crystal; space group; case; method; remark; result; observed
CaTi2Pt2; I4/mmm; -; DFT-PBEsol; -; frequency of the lowest Γ-point optical mode (negative values denote imaginary frequencies) 109.0 cm^-1; -
germanium ditelluride; Fdd2, no. 43; -; DFT-r2SCAN; -; V/N 38.2 A^3/atom; -
MnCoNiZn; F-43m, no. 216; -; DFT-HSE06; doubtful; "Hill shear modulus 58.50 GPa; Hill-averaged Young's modulus 148.6 GPa; elastic constant C11 145.7 GPa; elastic constant C12 88.52 GPa; elastic constant C44 94.07 GPa; Poisson's ratio (Hill) 0.270"; -
Cs2YbCl4; I4/mmm, no. 139; -; DFT-PBEsol; -; enthalpy of formation -2.21 eV/atom; -
TeO3; R-3c; -2% biaxial strain in the (0001) plane; GLLB-SC; -; theoretical lowest direct band-gap energy E_dir 3.186 eV; -
CaMg7O8; P3m1; -; r²SCAN0+SOC; -; theoretical lowest direct band-gap energy E_dir 6.191 eV; -
Mn3ZnC; Pm-3m, no. 221; -; DFT-HSE06; without LO-TO splitting; highest Γ-point phonon frequency 626 cm^-1; -
ordered Mg0.25Hg0.75S0.25Se0.5Te0.25; Cm, no. 8; -2.4% biaxial strain in the (100) plane; DFT-HSE06; -; V/N 28.4 A^3/atom; -
ordered Mn2FeGe0.5Si0.5; P-4m2, no. 115; at 16 GPa; DFT-r2SCAN; doubtful; frequency of the lowest Γ-point optical mode (negative values denote imaginary frequencies) 165.1 cm^-1; -
RaSrSe2; R-3m, no. 166; -; DD-r²SCANH; -; theoretical lowest direct band-gap energy E_dir 4.050 eV; -
Cs2TlCl3; Immm; +0.75% biaxial strain in the (001) plane; DFT-HSE06; -; "theoretical lowest direct band-gap energy E_dir 5.138 eV; strain energy 0.327 meV per atom; ⟨σ∥⟩ (tension positive) 0.171 GPa"; -
TiRh2Ga; I4/mmm, no. 139; -; DFT-PBEsol; -; "Poisson's ratio (Hill) 0.309; longitudinal sound velocity vl (polycrystalline) 6.003 km s⁻¹; isotropic aggregate VS 3.159 km s⁻¹; Debye temperature derived from elastic moduli 438.0 K"; -
YNi3Zn2; P6/mmm, no. 191; -; DFT (LDA); -; theoretical band gap 0.00 eV; -
Mg3Hg2ZnTe6; P3m1, no. 156; -; optB88-vdW; -; theoretical lowest direct band-gap energy E_dir 0.186 eV; -
TaNb2VN4; P3m1; -; N12; -; electronic density of states near the Fermi level (within about 0.2 eV) 0.132 states/eV per atom; -
ordered HgS0.25Se0.5Te0.25; Pmm2, no. 25; on the lattice of Cd4SSe2Te; Stillinger-Weber (force field); -; frequency of the lowest Γ-point optical mode (negative values denote imaginary frequencies) 40.33 cm^-1; -
MgAl2Se4; I-42m; +1.5% biaxial strain in the (001) plane; DFT (LDA); without LO-TO splitting; highest Γ-point phonon frequency 405 cm^-1; -
ScPdCoIn; F-43m, no. 216; -; DFT-PBEsol; -; V/N 15.8 A^3/atom; -
stannite copper cadmium germanium selenide; I-42m, no. 121; -3.6% biaxial strain in the (001) plane; DFT-PBEsol; -; frequency of the lowest Γ-point optical mode (negative values denote imaginary frequencies) 42.96 cm^-1; -
post-perovskite calcium tin oxide; -; -1% uniaxial strain along [100]; DFT-PBEsol; -; V/N 12.1 A^3/atom; unstrained CaSnO3 (Pm-3m): volume = 10.97 Å³/atom (diffraction)
IrPtAl2; Fm-3m, no. 225; -; DFT (LDA); -; enthalpy of formation -0.90 eV/atom; -
SnCaF4; P4/mmm, no. 123; -; HSE06+BSE; -; "Eb^exc of the direct-exciton ground state 1.046 eV; lowest optically allowed excitonic transition energy 4.006 eV; index of refraction at 589 nm (excitons included) 1.970"; -
NaSrInF6; P312, no. 149; -; DFT-r2SCAN; without LO-TO splitting; highest Γ-point phonon frequency 498 cm^-1; -
ordered Ga0.75Al0.25P0.5As0.5; Cm, no. 8; -; DFT-HSE06; -; highest Γ-point phonon frequency of the simulation cell 434.9 cm^-1; -
MoAu6Al; P4/mmm; -; EAM (force field); not the ground state; frequency of the lowest Γ-point optical mode (negative values denote imaginary frequencies) 54.89 cm^-1; -
La2RuCuC; P4/mmm, no. 123; -; optB88-vdW; -; electronic density of states near the Fermi level (within about 0.2 eV) 0.548 states/eV per atom; -
rock-salt barium monoxide; -; -; DFT-PBEsol; -; K0 78 GPa; bulk modulus = 66.2 GPa (6-coordinated)
Ba2CuO2Se; P4/mmm, no. 123; -; DFT-HSE06; doubtful; electronic density of states near the Fermi level (within about 0.4 eV) 0.264 states/eV per atom; -
ordered TiMoS2.5Se1.5; P3m1, no. 156; -; optB88-vdW; -; theoretical band gap 0.00 eV; -
1T-manganese diselenide; P-3m1, no. 164; +2.25% biaxial strain in the (0001) plane, other dimensions held; r²SCAN+rVV10; without LO-TO splitting; highest Γ-point phonon frequency 278 cm^-1; -
RuNiMgGa; F-43m; on the lattice of RuNiZnGa; rVV10; -; frequency of the lowest Γ-point optical mode (negative values denote imaginary frequencies) 194.3 cm^-1; -
vanadium ditelluride; P-6m2, no. 187; -; rVV10; -; total magnetic moment per atom 0.31 μ_B/atom; -